DFT results

Within r2SCAN, GaAlO<sub>3</sub> in R3c, No. 161 ((0001)-plane biaxial strain: +1.2%) is found to have a cell volume per atom of 9.2 Å³/atom.
SnBaS<sub>2</sub> in P2<sub>1</sub>/c, No. 14 (+2% axial strain in the [010] direction) was studied in r2SCAN, where its cell volume per atom equals 30.1 Å³/atom. In the lab, unstrained SnBaS2 (P21/c) shows a volume of 28.57 Å³/atom (diffraction).